Simulation summary

When hexagonal AgSc6TeSe in No. 189 is calculated with r2SCAN, the density is 4.985 g cm⁻³, the average distance from each atom to its closest neighbor is 2.861 Å, the cell parameter a is 7.724 Å, the lattice parameter c is 7.532 Å and the mean bond length between the Ag site and its 6 nearest neighbours is 2.751 Å.

When KHgS in C2/m is calculated with HSE06@PBE, the calculated direct band gap is 1.852 eV.

We ran PBEsol on tetragonal Cu2PtMn in No. 139 (spiral order, spins rotating in 120° steps) and found that its average distance from each atom to its closest neighbor is 2.611 Å.

We ran rVV10 on monoclinic C28H22O2S4 in No. 14 (at a pressure of 0.5 GPa) and found that its cell volume per atom is 10.2 Å³ per atom. As measured, C28H22O2S4 (P21/c) at ambient pressure has a volume of 10.96 Å³/atom (173 K, diffraction).

We ran LDA (VWN) on tetragonal Ni5Mn4 in No. 139 (+3% isotropic strain within the (001) plane) (remark: not the ground state) and found that its net magnetization is 1.56 μ_B/atom.

When GeBi2S2Te2 in Imm2 is calculated with PBEsol, the cell volume per atom is 29.0 Å³ per atom.

When rhombohedral tin(IV) selenide (SnSe2) in No. 166 (uniaxial strain ε = +1% along [11-20]) is calculated with vdW-DF-cx, the elastic strain energy is 0.594 meV per atom and the stress along the uniaxial loading direction (positive for tension) is 0.833 GPa.

When orthorhombic CdZn2O3 in No. 36 is calculated with PBEsol (remark: without LO-TO splitting), the highest optical phonon frequency at Γ is 522 1/cm.

We ran MACE-MPA-0 (machine-learned potential) on trigonal Ti3HfSi2C6 in No. 156 and found that its lowest zone-center optical phonon frequency (negative if imaginary) is 48.53 1/cm.

We ran HSEsol on triclinic C3S8 in No. 2 and found that its calculated direct band gap is 2.684 eV and its directional harmonic mean hole mass ⟨1/m_h*⟩⁻¹ is 1.818 m_e.

When CoCuAs in F-43m is calculated with r2SCAN, the bulk modulus B_0 is 151 GPa.

When rhombohedral LiF2H in No. 166 (+3% isotropic strain within the (11-20) plane) is calculated with rSCAN, the cell volume per atom is 8.5 Å³ per atom.